First-principles data

| Compound | Space group | System | Method | Remark | Result | lab value |
|---|---|---|---|---|---|---|
| rhombohedral rubidium hexafluorobromate (RbBrF<sub>6</sub>) | R-3m | (11-20) surface, 7.8 Å thin film | DFT-PBEsol | - | electron affinity χ 4.6 eV | - |
| trigonal InSnCrF<sub>6</sub> | P3 | - | r²SCAN+rVV10 | doubtful | C<sub>33</sub> 23.66 GPa; C<sub>44</sub> 17.17 GPa; largest single-site spin moment (m<sub>max</sub>) 2.865 μ_B; Poisson's ratio (Hill) 0.285 | - |
| orthorhombic ordered Hf<sub>0.25</sub>Zr<sub>1.75</sub>S | Cmc2<sub>1</sub> | widely separated impurity pair | MACE-MPA-0 (machine-learned potential) | - | pair interaction energy E<sub>int</sub> (negative values indicate attraction) -0.005 eV | - |
| cubic NaReF<sub>6</sub> | Fm-3m | - | DFT-r2SCAN | - | a-axis length 8.304 Å | a = 8.18 Å (powder X-ray diffraction) |
| AuAg2Sn | I-4m2 | (100) surface, 8.6 Å film | DFT-HSE06 | - | E<sub>vac</sub> − E<sub>F</sub> 4.3 eV | - |
| Sc4Pd2CuIn | R-3m | - | DFT-r2SCAN | - | E<sub>f</sub> -0.7 eV atom⁻¹ | - |
| Sn3GeSi6 | R3m | Al substituting for Sn (site 2 of 3), 1 in 12 | DFT-HSE06 | - | calculated maximum gap around the Fermi energy 0.292 eV; calculated energy of the lowest unoccupied state relative to the highest occupied state 0.000 eV | - |
| La9In3O2 | P-3m1 | neutral O vacancy, 28-atom cell, from the pure elements | r²SCAN+rVV10 | - | defect formation energy 6.6 eV | - |
| WNi2 | P6/mmm | (10-10) surface, 3.5 Å film | DFT-PBEsol | - | mean distance to the closest neighbouring atom 2.361 Å; z<sub>max</sub> − z<sub>min</sub> of the slab's atomic positions 2.276 Å; closest atom–atom distance 2.276 Å | - |
| trigonal ordered Sr<sub>0.5</sub>Ca<sub>0.5</sub>Si<sub>2</sub> | P-3m1 | Cd substituting for Ca (Cd<sub>Ca</sub>), 1/4 substitution | DFT-HSE06 | - | DOS within ~0.4 eV of E<sub>F</sub> 0.155 states/eV per atom | - |
| LaAgCdP2 | P3m1 | Co substituting for Ag, 1 in 9 | WC | - | calculated maximum gap around the Fermi energy 0.336 eV; calculated energy of the lowest unoccupied state relative to the highest occupied state 0.336 eV | - |
| monoclinic lithium metaplumbate (Li<sub>2</sub>PbO<sub>3</sub>) | C2/c | (010) surface, 9.3 Å thin film | HSEsol | - | calculated band-gap energy 2.8 eV | - |
| VMo4Si3 | - | (101) film, about 11 Å thick (on the ordered crystal's own axes) | vdW-DF-cx | - | DOS within ~0.2 eV of E<sub>F</sub> 0.842 states/eV per atom | - |
| melilite-type Ba<sub>2</sub>CuGe<sub>2</sub>O<sub>7</sub> (100) surface | - | 12.7 Å thin film | DFT-HSE06 | - | mean distance to the closest neighbouring atom 1.872 Å; z<sub>max</sub> − z<sub>min</sub> of the slab's atomic positions 11.16 Å; closest atom–atom distance 1.664 Å | - |
| wolframite-type GaTaO4 | P2/c | (010) surface, 16.7 Å film | DFT (LDA) | - | VBM depth below vacuum 7.8 eV | - |
| TiRuRhAl | F-43m | (110) surface, 8.5 Å film | PET-OMAD-S (machine-learned potential) | - | E<sub>surf</sub> 2.5 J/m² | - |
| hexagonal RuIr | P-6m2 | - | DFT-r2SCAN | - | E<sub>f</sub> 0.0 eV atom⁻¹ | - |
| KPrS2 | R-3m | - | DFT-PBEsol | - | DOS within ~0.4 eV of E<sub>F</sub> 1.377 states/eV per atom; spin polarization ratio near the Fermi energy 99.98 %; largest single-site spin moment (m<sub>max</sub>) 1.977 μ_B | - |
| TiTaMn | - | (110) film, about 11 Å thick, with Fe for the outermost Mn | DFT-r2SCAN | - | DOS within ~0.2 eV of E<sub>F</sub> 0.729 states/eV per atom | - |
| tetragonal SrMg<sub>2</sub>PtGa | I4mm | - | SevenNet-0 (machine-learned potential) | - | volume 24 Å³/atom | - |
| hexagonal Ca<sub>2</sub>RhZn<sub>3</sub> (10-10) surface | P6<sub>3</sub>/mmc | 9.2 Å thin film | PBEsol+DMFT | - | max. long-lived d moment (PM state) 0.031 μ_B; largest instantaneous d-shell magnetic moment 0.957 μ_B; QP mass enhancement 1.019 | - |
| Li2PdSb | F-43m | neutral Pd vacancy, 32-atom cell | DFT-PBEsol | - | DOS within ~0.4 eV of E<sub>F</sub> 0.321 states/eV per atom | - |
| hexagonal W<sub>2</sub>Fe<sub>3</sub>Si | P6<sub>3</sub>/mmc | - | DFT-HSE06 | - | DOS within ~0.4 eV of E<sub>F</sub> 0.206 states/eV per atom; spin polarization ratio near the Fermi energy 6.09 %; largest single-site spin moment (m<sub>max</sub>) 2.810 μ_B | - |
| BaIn2Sb | P4mm | neutral In-on-Ba antisite, 32-atom cell, from the pure elements | MS-B86bl | doubtful: it includes the strain energy of another functional's geometry | defect formation energy 2.4 eV | - |